Calculations on LiCaHgAl (F-43m) with DFT (PBE) yield a DOS within ~0.2 eV of E_F of 0.199 states/eV per atom and a ⟨v_F⟩ of 5.030 10⁵ m/s.

Calculations on ordered W0.5Mo0.5S2 (P-6m2) ((0001)-plane biaxial strain: +3%) with PET-OMat-S+D3(BJ) (machine-learned potential) yield an atomic volume of 18.4 Å^3/atom.

Calculations on BiFe2AlO6 (R3) ((0001)-plane biaxial strain: -1.5%) with MACE-MPA-0 (machine-learned potential) yield a strain energy of 4.846 meV/atom and an average of the two in-plane principal stresses (tension taken as positive) of -4.444 GPa.

Calculations on NaSbSe2 (R-3m) with SevenNet-l3i5+D3(BJ) (machine-learned potential) yield a Hill-averaged shear modulus G_H of 20.07 GPa, an aggregate Young's modulus Y (VRH) of 51.79 GPa, a C11 of 73.99 GPa, a C12 of 28.06 GPa, a C13 of 28.22 GPa and a C33 of 56.28 GPa.

Calculations on Pb2ZrSnO6 (P4/mmm) with HSE06@PBE yield a calculated VBM–CBM gap of 3.54 eV.

Calculations on TaW2N3 (Amm2) ((100)-plane biaxial strain: -1.5%) with DFT (PBEsol) yield a maximum distance from Ta to its first-shell neighbors of 2.199 angstrom and a lattice strain Δd/d_0 of the (100) planes of 0.907 %.

With DFT (PBE), we obtain for FeCo9 (Amm2) (uniaxially strained by -2% along [010]) a calculated VBM–CBM gap of 0.00 eV.

With PET-OMat-S (machine-learned potential), we obtain for MgPbS2 (P4/mmm) an E_form of -0.81 eV/atom.

With DFT (PBEsol), we obtain for ordered Ba0.5Sr0.5Hf0.5Zr0.5O3 (Pmmm) a calculated density of 6.878 g cm⁻³, an average nearest-neighbour interatomic distance of 2.243 angstrom, a lattice parameter a of 4.145 angstrom, a b-axis length of 5.865 angstrom, a lattice parameter c of 5.866 angstrom and a ⟨d_NN⟩ (Sr site, 12-fold coordination) of 2.921 angstrom.

With DFT (PBEsol), we obtain for Pb2CdSn3Te6 (P4/mmm) (uniaxially strained by -1% along [110]) a lattice parameter a of 4.428 angstrom, a lattice parameter c of 18.82 angstrom, a calculated density of 7.417 g cm⁻³, an average nearest-neighbour interatomic distance of 3.073 angstrom, a smallest first-neighbour distance of tin of 3.072 angstrom and a maximum distance from Sn to its first-shell neighbors of 3.180 angstrom.

Calculations on GaInO3 (R-3) with DFT (PBEsol) yield an atomic volume of 11.2 Å^3/atom. In experiments on GaInO3 (P63/mmc), the volume is 11.42 Å³/atom (diffraction).

With DFT (PBEsol), we obtain for ordered CuIn0.5Al0.5O2 (Imm2) ((100)-plane biaxial strain: -2%) a maximum distance from In to its first-shell neighbors of 2.158 angstrom and a lattice strain Δd/d_0 of the (100) planes of 1.890 %.

Calculations on a 2D form of ordered Hf0.5Zr0.5SnSe4 (biaxial strain ε_∥ = +1.5%) with LDA (VWN) (remark: doubtful) yield a DOS within ~0.2 eV of E_F of 0.203 states/eV per atom.

Calculations on Ga2AlP3 (I-4m2) (constrained to the Ga2AlAs3 lattice) with DFT (PBE) yield a K_0 of 42 GPa.

Calculations on Cs2SiP2 (Ibam) (-1.5% strain along the [010] axis, no transverse cell relaxation) with DFT (PBEsol) yield a directionally averaged hole effective mass (harmonic mean) of 0.698 m0, a strain energy of 0.864 meV/atom and a stress along the uniaxial loading direction (positive for tension) of -0.576 GPa.

With DFT (PBEsol), we obtain for GeSi2N4 (Pm) (uniaxially strained by -3% along [010]) a calculated smallest direct gap of 3.706 eV.

Calculations on GaAl2 (C2/c) (at 12 GPa) with RPBE yield a DOS within ~0.2 eV of E_F of 0.354 states/eV per atom.

Calculations on RuNiAl3 (I4mm) (+2% biaxial strain in the (110) plane) with DFT (PBE) yield a DOS within ~0.2 eV of E_F of 0.314 states/eV per atom, a strain energy of 9.678 meV/atom and an average of the two in-plane principal stresses (tension taken as positive) of 5.573 GPa.

Calculations on B20 PtAl (P213) (at 2 GPa) with DFT (r2SCAN) yield a lattice parameter a of 4.862 angstrom, a calculated density of 12.83 g cm⁻³, an average nearest-neighbour interatomic distance of 2.596 angstrom, a smallest first-neighbour distance of platinum of 2.596 angstrom, a maximum distance from Pt to its first-shell neighbors of 2.617 angstrom and a relative volume variation of -0.944 %. Measurements on PtAl (FeSi type, P213) at ambient pressure find a = 4.866 Å. Measurements on PtAl (P213) at ambient pressure find a density of 12.8 g/cm³ (X-ray).

With MACE-MPA-0 (machine-learned potential), we obtain for Ca2ZrTaO6 (P4/mmm) an atomic volume of 13.7 Å^3/atom.

With DFT (r2SCAN), we obtain for Ta2WC3 (C2/m) an atomic volume of 10.9 Å^3/atom.

Calculations on LuGaO3 (P63/mmc) (uniaxially strained by -3.6% along [1-100]) with DFT (PBEsol) yield a lowest Γ-point phonon frequency excluding acoustic modes (imaginary reported as negative) of 70.54 cm⁻¹.

With DFT (PBEsol), we obtain for novgorodovaite (CaCH2O3Cl) ((001)-plane biaxial strain: +2%) a strain energy of 3.523 meV/atom and an average of the two in-plane principal stresses (tension taken as positive) of 2.644 GPa.

Calculations on TiWGe2Si2 (C2) with RPBE (remark: doubtful: it includes the strain energy of another functional's geometry) yield an E_form of -0.20 eV/atom.